First-principles data

Within LC-ωPBE, RbAuI₃ (C2/m) (lattice parameters and atomic positions from r2SCAN+rVV10) is found to have a calculated Eg^dir of 4.59 eV. Within HSE06+D3, orthorhombic LaScO3 (Pnma) is found to have a calculated Eg^dir of 5.91 eV. Experiment gives it a band gap of 6.0 eV (onset of optical conductivity). Within HISS, cubic dysprosium sesquioxide (with r2SCAN cell and atomic positions) (remark: 4f levels left out) is found to have a calculated Eg^dir of 6.29 eV. In experiments on it, the band gap is 5.0 eV. PbVO₂(SeO₃)F (Pbca) was studied in MS2, where its calculated Eg^dir equals 2.91 eV. CsLu₇Se₁₁ (Cmce) (lattice parameters and atomic positions from r2SCAN+rVV10) was studied in B3LYP, where its calculated Eg^dir equals 2.81 eV. Within MS2, Mg₂GeSe₄ (Pnma) is found to have a calculated Eg^dir of 2.10 eV. In the lab, it shows a band gap of 2.02 eV (orthorhombic, single crystal). α-SnSe (Pnma) (on the r2SCAN+rVV10 structure) was studied in B3LYP, where its calculated Eg^dir equals 1.85 eV. In the lab, it shows a smallest direct gap of 1.2 eV (orthorhombic, 300 K). CsGeB3O7 (Pna21) (on the r2SCAN structure) was studied in G0W0@r2SCAN, plus r2SCAN's shift by spin-orbit coupling, where its calculated Eg^dir equals 8.32 eV. Measurements on it find a band gap of 5.76 eV. ZrSnS3 (Pnma) was studied in r2SCAN0, where its calculated Eg^dir equals 2.54 eV. Experiment gives it a band gap of 1.21 eV (powder, optical measurement). indium trihydroxide (R3̄) was studied in PBE0, where its calculated Eg^dir equals 5.50 eV. Experiment gives In(OH)3 (Im-3) a band gap of 5.15 eV. Within vdW-DF3-opt2, γ-lithium aluminium oxide is found to have a calculated Eg^dir of 4.72 eV. Within HSE06+D3, K₃Cr₂P₃S₁₂ (P2₁/c) (remark: it relaxed far from the starting structure) is found to have a calculated Eg^dir of 3.12 eV.